CoO$_6$Ta$_2$ [P4$_2$/mnm] was studied in r2SCAN+U, where its lowest optical vibration at Γ equals 32 cm⁻¹.
Within Boltzmann transport in two models of scattering (r2SCAN's bands fitted to HSE06's, with spin-orbit coupling), Ag2PdO3 [R32] (temperature: 900, bands: hse06, doping: 19) is found to have a two-signed Seebeck coefficient at 900 K of -345 μV/K.
Ni$_2$O$_3$Zn [P-3m1] (temperature: 300) was studied in r²SCAN (remark: without scattering by spins), where its lattice thermal conductivity in its best direction at 300 K by the Boltzmann equation in r2SCAN equals 13.61 W/(m K), its mean lattice thermal conductivity with one isotope of each element at 300 K by the Boltzmann equation in r2SCAN equals 13.74 W/(m K), its lattice thermal conductivity along a at 300 K by the Boltzmann equation in r2SCAN equals 13.61 W/(m K), its lattice thermal conductivity along b at 300 K by the Boltzmann equation in r2SCAN equals 13.61 W/(m K) and its lattice thermal conductivity along c at 300 K by the Boltzmann equation in r2SCAN equals 13.02 W/(m K).
CoScSi$_3$ [Cmmm] was studied in r²SCAN, where its net moment equals 0.0 μB/atom.
α-B$_3$BiO$_6$ was studied in HSE06 with spin-orbit coupling, where its linear coefficient of the conduction edge's spin splitting in HSE06 equals 0.73 eV Å, its overall share of the conduction edge's spins on one axis in HSE06 equals 56 %, its excess of the least direct gap over the band gap with spin-orbit coupling in HSE06 equals 0.26 eV, its overall share of the valence edge's spins on one axis in HSE06 equals 99 %, its valley splitting of the valence edge in HSE06 equals 0.000 meV and its share of Rashba's pattern in the conduction edge's spins in HSE06 equals 11 %.
Within derived from Boltzmann transport at a constant relaxation time (r2SCAN's bands fitted to HSE06's, with spin-orbit coupling), and from Boltzmann transport with scattering in proportion to the density of states (r2SCAN's bands fitted to HSE06's, with spin-orbit coupling), La2ScCu3Sb4 [I-42d] (temperature: 300, bands: hse06) is found to have a Seebeck coefficient without doping at 300 K on which both models agree of -52 μV/K.
Within r2SCAN+U, AgLaMn$_2$O$_9$Sr$_3$ [P3] (remark: without scattering by spins) is found to have a lattice thermal conductivity along a at 300 K by the Boltzmann equation in r2SCAN+U of 1.70 W/(m K), a lattice thermal conductivity along b at 300 K by the Boltzmann equation in r2SCAN+U of 1.70 W/(m K), a lattice thermal conductivity along c at 300 K by the Boltzmann equation in r2SCAN+U of 2.46 W/(m K), a lattice thermal conductivity in its best direction at 300 K by the Boltzmann equation in r2SCAN+U of 2.46 W/(m K) and a mean lattice thermal conductivity with one isotope of each element at 300 K by the Boltzmann equation in r2SCAN+U of 1.96 W/(m K).
Within PBEsol, Al$_5$Sc$_2$Si [P4/mmm] is found to have a density of 3.19 g/cm³, an energy above competing phases of 37 meV/atom and a states at Fermi level of 0.39 per eV per atom.
Within derived from AMSET without the carriers' screening of phonons (r2SCAN's bands fitted to HSE06's, with spin-orbit coupling), and from the phonons' Boltzmann equation (r2SCAN), Ga2MoO6 [P42/mnm] is found to have a peak figure of merit with electrons at 900 K for the lattice scaled from 300 K of 0.11.
Within r²SCAN, wolframite-type GaO$_4$Ta is found to have a net moment of 0.0 μB/atom.
As$_2$ClGa$_2$H$_2$I [Pm] was studied in an independent-particle absorption spectrum (r2SCAN, shifted to HSE06's gap), where its calculated height of the onset of absorption above the band gap equals 0.27 eV, its birefringence at 589 nm equals 0.517 and its refractive index at 589 nm equals 2.65.
O$_4$Pb$_3$ [Pbam] was studied in r²SCAN, where its volume equals 17 Å³/atom. Experiment gives O4Pb3 (P42/mbc) a volume of 18.20 Å³/atom (293 K, diffraction).
Within r2SCAN+rVV10, the As$_4$CaGd$_2$Th(01-18) surface [R-3m] is found to have an ionization energy of 4.1 eV.
Within r²SCAN, Ba$_3$O$_9$Sc$_4$ [R-3] is found to have a net moment of 0.0 μB/atom.
Within r2SCAN+rVV10, As$_7$Ba$_{11}$InSb$_2$ [Iba2] is found to have a bulk modulus of 31 GPa.
K$_2$O$_6$SbTa [Fm-3m] (temperature: 300) was studied in r²SCAN, where its lattice thermal conductivity in its best direction at 300 K by the Boltzmann equation in r2SCAN equals 18.95 W/(m K), its mean lattice thermal conductivity with one isotope of each element at 300 K by the Boltzmann equation in r2SCAN equals 19.25 W/(m K), its share of the heat-carrying phonons' scattering that is by four-phonon collisions at 300 K by the Boltzmann equation in r2SCAN equals 7.7 %, its free path beyond which half of the heat is carried at 300 K by the Boltzmann equation in r2SCAN equals 43.2 nm, its lattice thermal conductivity along a at 300 K by the Boltzmann equation in r2SCAN equals 18.95 W/(m K) and its lattice thermal conductivity along b at 300 K by the Boltzmann equation in r2SCAN equals 18.95 W/(m K).
Within r2SCAN+rVV10, TiNbTe3 [Cm] (remark: the magnetic order is undecided) is found to have a largest atomic moment of 0.79 μB, a magnetisation of 0.08 T and a size of the spin polarisation at Fermi level of 9 %.
BaMoO$_4$ [I4$_1$/amd] was studied in r²SCAN, where its energy of formation equals -2.7 eV/atom. Experimentally, BaMoO4 (I41/a) has a formation enthalpy of -1507.5 kJ/mol (298 K).
Mg$_4$MnO$_5$ [I4/m] (temperature: 300) was studied in Boltzmann equation in r2SCAN+U (remark: without scattering by spins), where its mean lattice thermal conductivity at 300 K by the Boltzmann equation in r2SCAN+U equals 19.21 W/(m K), its lattice thermal conductivity in r2SCAN+U at 300 K in the worst direction equals 18.7 W/(m K) and its ratio of the best direction's lattice thermal conductivity to the worst's at 300 K by the Boltzmann equation in r2SCAN+U equals 1.04.
ClHfK$_2$Te$_2$ [P-3m1] was studied in r2SCAN+rVV10, where its bulk modulus equals 34 GPa.
K2NaGaH2F4 [I4/mmm] was studied in r2SCAN+rVV10, where its density equals 3.10 g/cm³, its energy above competing phases equals 40 meV/atom and its cohesive energy equals 3.62 eV/atom.
Within r²SCAN, NdCrB4 [Pbam] (remark: 4f moments left out) is found to have a net moment of 0.0 μB/atom.
Within r²SCAN, chalcopyrite CuGaTe$_2$ (temperature: 300, carriers: holes, doping: 19) is found to have a share of polar phonons in the pure crystal's scattering of holes at 300 K of 86 %, a rate at which polar phonons scatter holes in the pure crystal at 300 K of 14.2 per ps, a holes' deformation potential of 2.5 eV and an electronic permittivity, as AMSET was given it of 11.5.
RuZr$_9$ [P4/m] was studied in r²SCAN, where its energy of formation equals -0.1 eV/atom.
Within r²SCAN, the BNi$_4$Si(0 0 1) surface [Pnma] (spin-paired calculation) is found to have a surface energy of 2.3 J/m2.
AgAu$_2$Ge$_2$P$_6$Si$_3$ [I-42m] was studied in r²SCAN, where its shear modulus equals 47 GPa and its Young's modulus equals 119 GPa.
Within r²SCAN, the Ir$_2$O$_6$Ru(1 0 3) surface [P4$_2$/mnm] is found to have a surface energy of 1.9 J/m2.
Within r2SCAN, of the electrons alone, at long wavelengths, O$_3$Sc$_2$ [Pna2$_1$] is found to have a birefringence of 0.064 and a refractive index of 2.047. As measured, O3Sc2 (Ia-3) has a refractive index of 1.994 (at 589 nm).
calcite-type BGaO$_3$ [R-3c] (temperature: 300) was studied in r²SCAN, where its lattice thermal conductivity in its best direction at 300 K by the Boltzmann equation in r2SCAN equals 17.49 W/(m K), its mean lattice thermal conductivity with one isotope of each element at 300 K by the Boltzmann equation in r2SCAN equals 17.46 W/(m K), its share of the heat-carrying phonons' scattering that is by four-phonon collisions at 300 K by the Boltzmann equation in r2SCAN equals 2.9 %, its free path beyond which half of the heat is carried at 300 K by the Boltzmann equation in r2SCAN equals 38.8 nm, its lattice thermal conductivity along a at 300 K by the Boltzmann equation in r2SCAN equals 16.93 W/(m K) and its lattice thermal conductivity along b at 300 K by the Boltzmann equation in r2SCAN equals 16.93 W/(m K).
Within G0W0 with spin-orbit coupling, rutile-type Br$_2$Ca is found to have a calculated band gap of 7.3 eV.
CoFe$_4$Ni [C2/m] was studied in r²SCAN, where its density equals 8.22 g/cm³, its energy above competing phases equals 82 meV/atom, its cohesive energy equals 4.71 eV/atom and its states at Fermi level equals 0.95 per eV per atom.
C$_2$HfTa$_2$ [R-3m] was studied in r²SCAN, where its bulk modulus equals 261 GPa.